Simulation summary

Co3Cd3In4 (R-3m) by DFT-r2SCAN => ΔHf 0.2 eV atom⁻¹
rhombohedral Cr2S3 (R-3) by DFT-r2SCAN => ΔHf -1.1 eV atom⁻¹; vs experiment: Cr2S3 (phase not stated): formation enthalpy -110 kcal/mol (298 K)
La3GaP4 (Pmn21) by r2SCAN+rVV10 => ΔHf -1.4 eV atom⁻¹
LiCa6Ni5N6 (P2/m) by DFT-r2SCAN => ΔHf -0.8 eV atom⁻¹
PdGa (Pm-3m) by DFT-r2SCAN => ΔHf -0.6 eV atom⁻¹; vs experiment: PdGa (P213): formation enthalpy -143 kJ/mol (give or take 0.024, by high-temperature direct synthesis calorimetry)
Y6CrGe (P21/m) by DFT-r2SCAN => ΔHf -0.2 eV atom⁻¹
Nb7WMn4Ge2 (Pmm2) by DFT-r2SCAN => ΔHf -0.2 eV atom⁻¹
Nb4Si3 (I-43d) by DFT-r2SCAN => ΔHf -0.5 eV atom⁻¹
InTiF4 (Pnma) by r2SCAN+U => ΔHf -3.1 eV atom⁻¹
Cu2SnTaTe5 (C2) by r2SCAN+rVV10 => ΔHf -0.2 eV atom⁻¹
Ac2InWO3N3 (R3) by DFT-r2SCAN => ΔHf -2.0 eV atom⁻¹
MgMn4Ge3 (P4mm) by DFT-r2SCAN => ΔHf -0.2 eV atom⁻¹
MnScTiO5 (Pnma) by r2SCAN+U => ΔHf -3.1 eV atom⁻¹
Th3IrH4O4 (P4/mmm) by r2SCAN+rVV10 => ΔHf -2.4 eV atom⁻¹
Cd4As2IF (I-42m) by r2SCAN+rVV10 => ΔHf -0.6 eV atom⁻¹
ErFeZn2 (P-1) by DFT-r2SCAN => ΔHf -0.3 eV atom⁻¹
Mn6ZnGeN2 (Pmmn) by DFT-r2SCAN => ΔHf -0.4 eV atom⁻¹
ScTiPt2 (Pmm2) by DFT-r2SCAN => ΔHf -1.2 eV atom⁻¹
MgMnScO4 (Cm) by r2SCAN+U => ΔHf -3.0 eV atom⁻¹
Ni3Ga2Sb4 (I-42m) by r2SCAN+rVV10 => ΔHf -0.1 eV atom⁻¹
TiRu2 (I4/mmm) by DFT-r2SCAN => ΔHf -0.3 eV atom⁻¹
NbAs2 (C2/m) by DFT-r2SCAN => ΔHf -0.6 eV atom⁻¹
ZnRh2SiS6 (P42/nmc) by r2SCAN+rVV10 => ΔHf -0.6 eV atom⁻¹
CuPI5 (P-1) by r2SCAN+rVV10 => ΔHf -0.1 eV atom⁻¹
VMnH4 (R-3m) by DFT-r2SCAN => ΔHf -0.2 eV atom⁻¹
LuTaRu4Sn2 (I41/amd) by DFT-r2SCAN => ΔHf -0.5 eV atom⁻¹
Be23Si5N22 (Pm) by DFT-r2SCAN => ΔHf -1.2 eV atom⁻¹
MoF4 (P63/m) by r2SCAN+U+rVV10 => ΔHf -2.7 eV atom⁻¹
CoNbF6 (Cmmm) by r2SCAN+U => ΔHf -2.9 eV atom⁻¹
K2TlGaO4 (I-4) by DFT-r2SCAN => ΔHf -1.6 eV atom⁻¹
Ta3V (P21/m), without spin polarization by DFT-r2SCAN => ΔHf 0.0 eV atom⁻¹
BiIn3Te6 (P21/m) by r2SCAN+rVV10 => ΔHf -0.4 eV atom⁻¹